Computed values

compound  symmetry  system  observed  functional  remark  computed band gap [eV]
NbS8W3  Pmm2, orthorhombic  (010)-plane biaxial strain: +3.6%, cell clamped out of plane  -  GFN1-xTB (tight binding)  -  0.00
dolomite-type B2BaO6Sn  -  -  -  HSEsol  -  5.59
LiAu2CuSe2  P-6m2  on the lattice of LiAg2CuSe2  -  LDA  -  0.00
PtS3Se3Sn2  Cm, monoclinic  biaxially strained by +0.8% in the (001) plane  -  LDA  -  0.83
cristobalite-type BPO4  I-4  -  -  rSCAN  -  8.27
beta-Ga2O3  C2/m  -2% biaxial strain in the (100) plane  unstrained Ga2O3 (beta, monoclinic, C2/m): band gap 4.85 eV  PBE+D3(BJ)  -  2.29
AlInSb2  P3m1, trigonal  constrained to the GaAlSb2 lattice  -  r2SCAN  -  1.02
wurtzite AlAs  -  -  AlAs (zincblende, F-43m): band gap 2.15 eV (300 K, indirect, excitonic gap, photoluminescence)  GW (G₀W₀@LDA)  -  2.12
AsBaCeNaO6  F-43m, cubic  biaxially strained by -1.5% in the (001) plane  -  HSE06  -  3.82
AlN  P-6m2  started as WC type  AlN (adamantine, P63mc): band gap 6.2 eV (300 K)  HSE06  -  1.25
S2Se2TaW  Pm, monoclinic  -  -  r2SCAN  -  0.00
C2Cd6PtRu  P4/mmm, tetragonal  -  -  PBEsol  -  0.00
SiTi  Cmmm, orthorhombic  uniaxial [001] strain of -2.4%  unstrained SiTi (Pnma): band gap 0 eV (metallic, no gap)  r2SCAN  -  0.00
AsBiMn2Na2  P4mm, tetragonal  -  -  r2SCAN  -  0.00
Ca3Sn2Y3  Pmmm, orthorhombic  -  -  PBEsol  -  0.00
AuRbSe  Cmcm, orthorhombic  biaxially strained by +1.5% in the (001) plane  -  GW (G₀W₀@PBE)  -  2.86
CdMg2O4Zn  P3m1, trigonal  -  -  r2SCAN  -  1.50
Al2NP  R3m, rhombohedral  uniaxial ε_[0001] = -2.25%, ε⊥ = 0  -  r²SCAN+D3(BJ)  doubtful: so small a gap may close between the k-points  0.07
MoNb2S8V  Pm, monoclinic  -  -  revTPSS  -  0.00
HfO8Ta2Ti  Pm, monoclinic  P = 8 GPa  -  HSE06  -  0.00
BaCa2F6  P-3m1, trigonal  ordered P3m1 structure with 33% unlike-atom pairs  -  HSE06@PBE  -  8.86
CNb2  Pnma, orthorhombic  uniaxial ε_[010] = +1.6%, ε⊥ = 0  unstrained NbC0.5 (alloy, orthorhombic): band gap 0 eV (a metal, no gap)  PBE  -  0.00
Hf4O12SnZn3  Im-3, cubic  -  -  PBE  -  3.64
cubic CaO3Ti  -  -  CaO3Ti (perovskite, Pnma): band gap 3.5 eV (approximate)  r²SCANh  -  3.17